formula, symmetry, case, method, remark, result, experimental value
rhombohedral RbLuF4, R-3m, -, PBE0@PBE, -, theoretical lowest direct band-gap energy E_dir 10.51 eV, -
Hf3TiW8, R3m, +0.8% uniaxial strain along [0001], PBEsol, -, density of electronic states g(E) within roughly 0.4 eV on either side of the Fermi level 0.478 states/eV per atom; E_strain 0.974 meV atom⁻¹; stress along the uniaxial loading direction (positive for tension) 2.279 GPa, -
HfW2NbO8, P2/m, -, r2SCAN, -, heat of formation -2.51 eV atom⁻¹, -
rhombohedral Cu3VSeS3, R3m, -, PBE0, -, theoretical bandgap energy 2.78 eV, -
rhombohedral ordered Ge0.625Si0.375, R3m, "+2.25% uniaxial strain along [0001], other dimensions held", PBEsol, -, me* 0.16 m_e, -
tetragonal WTiGe2Si2, P4mm, -, r2SCAN, -, heat of formation -0.18 eV atom⁻¹, -
MnFePd6, P4/mmm, -, PBEsol, -, density of electronic states g(E) within roughly 0.2 eV on either side of the Fermi level 0.760 states/eV per atom; DOS spin polarization near EF -10.75 %; maximum local spin moment 3.844 μ_B, -
tetragonal Si5C, I-4m2, -, GFN1-xTB (tight binding), -, cell volume per atom 17.9 A^3/atom, -
tetragonal Sr2HfNbO6, P4/mmm, +2.25% uniaxial strain along [001], PBE, -, cell volume per atom 14.0 A^3/atom, -
rock-salt InN, -, -, optB88-vdW, -, cell volume per atom 13.0 A^3/atom, InN (P63mc): volume = 15.39 Å³/atom (diffraction)
osbornite (TiN), -, +4.5% shear strain between [001] and [110], r2SCAN, -, density of electronic states g(E) within roughly 0.2 eV on either side of the Fermi level 0.409 states/eV per atom; average band velocity magnitude at EF 7.199 10⁵ m/s; E_strain 10.77 meV atom⁻¹; tangential stress 8.110 GPa, -
SnCuPF, P4/mmm, -, WC, -, cell volume per atom 16.9 A^3/atom, -
Co2Ge, Pnma, "-2.25% uniaxial strain along [100], other dimensions held", PBE, -, theoretical bandgap energy 0.00 eV, "unstrained Co2Ge (hexagonal, P63/mmc): band gap = 0 eV (metallic, no gap)"
monoclinic Zr2As3PS12, Pm, -, PBE, -, me* 0.84 m_e, -
tetragonal TiW2, I4/mmm, -, SCAN, -, density of electronic states g(E) within roughly 0.2 eV on either side of the Fermi level 0.945 states/eV per atom; average band velocity magnitude at EF 4.213 10⁵ m/s, -
orthorhombic ordered PbZr0.5Ti0.5O3, Amm2, -, r2SCAN, -, theoretical lowest direct band-gap energy E_dir 2.664 eV, -
ZrC, P63/mmc, -, r2SCAN, -, cell volume per atom 13.0 A^3/atom, "ZrC (Fm-3m): volume = 12.98 Å³/atom (298 K, diffraction)"
Hg-1223 (HgBa2Ca2Cu3O8), -, +0.8% uniaxial strain along [100], optB88-vdW, doubtful, density of electronic states g(E) within roughly 0.4 eV on either side of the Fermi level 0.142 states/eV per atom, -
tetragonal BaGa2B2, I4/mmm, -, RPBE, -, density of electronic states g(E) within roughly 0.2 eV on either side of the Fermi level 0.447 states/eV per atom, -
rhombohedral YSc3O6, R3, +1.6% uniaxial strain along [0001], PW91, -, theoretical lowest direct band-gap energy E_dir 4.367 eV, -
monoclinic ordered PTa0.5Nb0.5O4, Pm, -, HSE06@PBE, -, theoretical lowest direct band-gap energy E_dir 3.362 eV, -
tetragonal MgSnO2, P4/nmm, -, LDA, -, cell volume per atom 16.6 A^3/atom, -
tetragonal RuWO5, I4mm, -, PBEsol, -, a-axis lattice constant 5.212 Å; c-axis lattice parameter 8.657 Å; volumetric mass density 5.153 g cm⁻³; mean nearest-neighbour distance 1.846 Å; shortest W–X distance (X in the first shell) 1.794 Å; maximum first-shell bond length around tungsten 1.864 Å, -
orthorhombic InTe, Immm, -, PBEsol, -, highest Γ-point phonon frequency of the simulation cell 161.7 cm^-1, -
In2GaSeS3, P3m1, -, PBE, -, density of electronic states g(E) within roughly 0.2 eV on either side of the Fermi level 0.426 states/eV per atom, -
Cd3SeTe2, P3m1, -1.2% uniaxial strain along [0001], LDA, -, theoretical lowest direct band-gap energy E_dir 0.234 eV, -
SnSi3C4, Amm2, "+1.6% uniaxial strain along [100], other dimensions held", GFN1-xTB (tight binding), -, me* 0.42 m_e, -
chalcopyrite CuAlS2, I-42d, +1% uniaxial strain along [100], PBE, -, cell volume per atom 18.8 A^3/atom, unstrained CuAlS2 (I-42d): volume = 18.38 Å³/atom (diffraction)
CaCu5-type LaNi5, -, at 4 GPa, vdW-DF, doubtful: the smearing may have much effect on the result, DOS spin polarization near EF -17.42 %; maximum local spin moment 0.220 μ_B, -
orthorhombic K4Ag2AsBi, Amm2, -, PBEsol, -, transverse elastic wave velocity in the polycrystal 1.499 km s⁻¹; elastic-constant Debye temperature TD 157.0 K, -
cubic AgWO3, Pm-3m, -, LDA, -, heat of formation -1.73 eV atom⁻¹, -
tetragonal OsAl2, I4/mmm, +1.6% biaxial strain in the (001) plane, PBE, without LO-TO splitting, highest phonon wavenumber at q = 0 (without LO–TO splitting) 451 cm^-1, -